## Ga5Os8Hf5 in Cmmm, no. 65
r2SCAN results
bulk modulus: 229 GPa

## KB5C in P4mm, no. 99
r2SCAN+rVV10 results
bulk modulus: 158 GPa

## CuTiSi in P4/nmm, no. 129
r2SCAN results
bulk modulus: 159 GPa

## GdMg11FeSi11O36 in Pm
r2SCAN results
bulk modulus: 213 GPa

## AlRh in P2_13, no. 198
r2SCAN results
bulk modulus: 196 GPa

## ilmenite-type SnMnO3 in R-3, no. 148
r2SCAN+U results
bulk modulus: 158 GPa
experiment: SnMnO3 (perovskite structure, Pnma): bulk modulus 196 GPa (powder, isothermal, zero-pressure value from 7-20 GPa data, derivative assumed 4, static compression)

## RuAs in Pm-3m
r2SCAN results
bulk modulus: 212 GPa

## GaNi2Co2FeMnGe in P-4m2, no. 115
r2SCAN results
bulk modulus: 174 GPa

## MoTi4C5 in R-3m, no. 166
r2SCAN results
bulk modulus: 282 GPa

## Ga2SiS2 in R3m
r2SCAN+D4 results
bulk modulus: 39 GPa

## Ti3Au2C2 in R-3m
r2SCAN results
bulk modulus: 176 GPa

## HgAg2GeTe4 in I-4, no. 82
r2SCAN+rVV10 results
bulk modulus: 46 GPa

## BeCo2Fe in Fm-3m, no. 225
r2SCAN results
bulk modulus: 196 GPa

## TiCl2 in P63/mmc
r2SCAN+D4 results
bulk modulus: 26 GPa

## Ba8Pt3P in R-3m
r2SCAN+rVV10 results
bulk modulus: 16 GPa

## Au6AgCu4Pd in Pmmm, no. 47
r2SCAN results
bulk modulus: 153 GPa

## MoTeO6 in P2/c, no. 13
r2SCAN+U results
bulk modulus: 82 GPa

## TiScAsP in P4/nmm, no. 129
r2SCAN+rVV10 results
bulk modulus: 116 GPa

## Bi7La7CaTeO32 in P2, no. 3
r2SCAN results
bulk modulus: 117 GPa

## CdI2-type NiTe2
r2SCAN+rVV10 results
bulk modulus: 55 GPa
experiment: bulk modulus 53.3 GPa (synchrotron powder XRD at room temperature)

## ordered In1.5Al0.5S3 in R3, no. 146
r2SCAN results
bulk modulus: 87 GPa

## Cs6SiTeF8 in Fm-3m, no. 225
r2SCAN+rVV10 results
bulk modulus: 26 GPa

## FeAl5B3As9O36 in C2, no. 5
r2SCAN+U results
bulk modulus: 48 GPa

## NaCrAs in P4/nmm
r2SCAN+rVV10 results
bulk modulus: 45 GPa